First-principles data

tetragonal barium titanium oxide, (100) biaxial strain, ε = +1.5%; DFT (PBE); V/N 13.6 A^3/atom [experimental value: unstrained BaTiO3 (P4mm): volume 12.81 Å³/atom (298 K, diffraction)]
hexagonal HfCo3P2 [P6/mmm]; PET-OMat-S (machine-learned potential); V/N 12.3 A^3/atom